rhombohedral Al4C3 (R-3m), +3% biaxial strain in the (11-20) plane / DFT (PBEsol) / static εr 19
LaFeS3 (#221) / DFT (PBE) / heat of formation -1.1 eV atom⁻¹
GeCoSi (#216) / DFT (PBEsol) / θD from elastic constants 397.0 K
CoNiO2 (#166), under uniaxial strain of +0.75% in the [0001] direction / DFT (PBEsol) / density of electronic states g(E) within roughly 0.2 eV on either side of the Fermi level 0.582 states/eV per atom / average Fermi velocity 1.495 10⁵ m/s / spin polarization ratio near the Fermi energy -98.90 % / maximum local spin moment 2.302 μB / energy difference ΔE with respect to the unstrained lattice 0.156 meV per atom / uniaxial stress (tension positive) 1.177 GPa
W4SSe7 (#156), (0001) plane strained biaxially by -2.4% / GFN1-xTB (tight binding) / volume 18 Å³ per atom
Nb (Fm-3m) / CHGNet 0.3.0 (machine-learned potential) / volume 19 Å³ per atom; vs lab value: Nb (Im-3m): volume = 18.07 Å³/atom (diffraction)
CaSrTi2O6 (#99) / DFT (PBEsol) / theoretical density 4.547 g/cm3 / ⟨dNN⟩ 2.031 Å / length of lattice vector a 3.861 Å / c 7.826 Å / ⟨dNN⟩ (Ca site, 12-fold coordination) 2.730 Å
ScAlN2 (#123), at a pressure of 6 GPa / SevenNet-0 (machine-learned potential) / elastic constant C44 151.1 GPa
RbAgF3 (#221) / DFT (r2SCAN) / volume 16 Å³ per atom; vs lab value: RbAgF3 (I4/mcm): volume = 16.94 Å³/atom (diffraction)
spinel Co3O4 / optB88-vdW (remark: not the ground state) / calculated bandgap 0.1 eV
TiNbN2 (#25) / DFT-LDA / density of electronic states g(E) within roughly 0.2 eV on either side of the Fermi level 0.616 states/eV per atom / average Fermi velocity 2.798 10⁵ m/s
Zr4Al3 (#191), (0001) plane strained biaxially by -2.4% / PW91 / density of electronic states g(E) within roughly 0.2 eV on either side of the Fermi level 0.559 states/eV per atom
NbTa2Si6 (#12) / DFT (PBE) / density of electronic states g(E) within roughly 0.2 eV on either side of the Fermi level 0.293 states/eV per atom
Hf2Zr3TiN6 (#156), (0001) plane strained biaxially by -1.2% / DFT (PBEsol) / (0001) out-of-plane strain 1.036 %
ZnMnSeTe (#166), spin polarization neglected / DFT-LDA / length of lattice vector a 3.563 Å / c 39.25 Å / theoretical density 7.547 g/cm3 / ⟨dNN⟩ 2.534 Å
NiRu (#123), fixed NiFe cell / DFT (PBEsol) / ⟨dNN⟩ 2.468 Å / ⟨dNN⟩ (Ru site, 12-fold coordination) 2.478 Å